First-principles data

In experiments on Cu3SbTe4 (phase not stated), the thermal conductivity is 5 W/(m K) (300 K). Calculations on Cu3SbTe4 in I-42m with r²SCAN (remark: metallic, and in good metals electrons carry most of the heat; the lattice part leaves out scattering by electrons, so may be too high) yield a softest optical mode frequency at q = 0 (negative if unstable) of 53.36 1/cm, a mean phonon thermal conductivity κph at a temperature of 300 K of 6.027 W/mK, a lattice thermal conductivity perpendicular to the c axis at 300 K of 6.254 W/mK, a κL along the c axis at 300 K of 5.572 W/mK and an isotropic average of the lattice thermal conductivity tensor at 300 K in the absence of isotopic disorder of 6.113 W/mK.
With SevenNet-l3i5 (machine-learned potential), we obtain for Sn3Si2 in Imm2 (+0.5% uniaxial strain along [010]) a softest optical mode frequency at q = 0 (negative if unstable) of 34.47 1/cm.
In experiments on Sc2Se3 (Sc2S3 type, orthorhombic, Fddd), the density is 4.55 g/cm³ (298 K). Calculations on Sc2Se3 in P21/m with r²SCAN yield a mass per unit volume of 4.385 g/cm^3, a mean nearest-neighbor separation of 2.643 angstrom, a lattice parameter a of 6.727 angstrom, a lattice constant b of 3.865 angstrom, a c-axis lattice parameter of 9.746 angstrom and a conventional-cell β of 102.3 deg.
Calculations on Mg2ZnNi in P4/mmm with PBEsol yield a single-crystal elastic constant C33 of 87.66 GPa, a single-crystal elastic constant C44 of 75.46 GPa, a Drude plasma energy ħω_p averaged over directions of 6.733 eV, a basal-plane Drude plasma energy ħω_p of 6.827 eV, a Drude plasma frequency for light polarized along c of 6.541 eV and a product of resistivity and electron mean free path, averaged over directions of 9.192 10⁻¹⁶ Ω m².
With optB88-vdW, we obtain for Sn4GeTe5 in R-3m an enthalpy of formation of -0.28 eV per atom.
Calculations on chalcopyrite CuBS2 with r²SCAN yield a softest optical mode frequency at q = 0 (negative if unstable) of 103.8 1/cm, an ε∞ (isotropic average) of 7.783 and a polarization-averaged long-wavelength refractive index of 2.790.
With HSE06, we obtain for SnPbGe2Si8 in P1 a highest phonon frequency at q = 0 for the cell used in the calculation of 511.4 1/cm and an enthalpy of mixing ΔH_mix from the Cm end members SnGeSi4 and PbGeSi4 of 0.389 meV atom⁻¹.
Calculations on LuCuO2 in P6_3/mmc (-1.5% biaxial strain in the (10-10) plane) with r2SCAN+D3(BJ)-ATM yield a softest optical mode frequency at q = 0 (negative if unstable) of 20.27 1/cm, an ε∞ (isotropic average) of 4.868 and a polarization-averaged long-wavelength refractive index of 2.206.
With HSE06, we obtain for Cd3PCl3 in Pm a bulk modulus B of 20 GPa.
As measured, NaO (P-62m) has a volume of 12.48 Å³/atom (diffraction). With PBEsol, we obtain for disodium peroxide in P4_2/mnm a V/N of 15.1 Å^3/atom.
Calculations on RhAlI6 in C2 with mBEEF (remark: doubtful) yield a me* of 1.16 m_0.
Calculations on ilmenite-type MnNiO3 (-3% biaxial strain in the (0001) plane) with HSE06 (remark: without LO-TO splitting) yield an ω_max(Γ) of 732 1/cm.
With N12-SX, we obtain for Cu3Ni in Fm-3m a density of states within about 0.2 eV of the Fermi energy of 0.266 states/eV per atom and a mean Fermi velocity ⟨vF⟩ of 8.550 10⁵ m/s.
With DD-r2SCANH+SOC, we obtain for Ti4Pt4In2BiSb in I-4 (+3% uniaxial strain along [110]) a computed energy gap of 0.97 eV.
Calculations on MoNbCSn in P-3m1 with r²SCAN yield an enthalpy of formation of -0.25 eV per atom.
With MACE-MPA-0 (machine-learned potential), we obtain for SrHOI in P6_3mc a bulk modulus B of 33 GPa.
With r²SCAN, we obtain for ZrTiTa4Mo6 in C2/m a mean Ta-site bond distance (CN = 14) of 2.974 angstrom.
With LDA, we obtain for Ag2CrInO4 in C2/m (remark: not the ground state) a magnetization M of 0.00 μB per atom.
Calculations on MgHg6Se5Te2 in R3m with r²SCAN yield a V/N of 30.9 Å^3/atom.
Calculations on TiNb2Si6 in C222 with LDA (remark: doubtful: it includes the strain energy of another functional's geometry) yield an enthalpy of formation of -0.66 eV per atom.
Calculations on MgZn2As2 in P-3m1 (on the lattice of MgZn2P2) with PBEsol (remark: without LO-TO splitting) yield an ω_max(Γ) of 269 1/cm.
Calculations on Cd8S6TeSe in Pm with r2SCAN0+SOC yield a V/N of 26.6 Å^3/atom.
With r²SCAN, we obtain for InAl4N2P3 in R3m (remark: without LO-TO splitting) an ω_max(Γ) of 743 1/cm.
With r2SCAN+D3(BJ), we obtain for RbNa2AgS2 in Pnnm (remark: doubtful: it includes the strain energy of another functional's geometry) an enthalpy of formation of -1.03 eV per atom.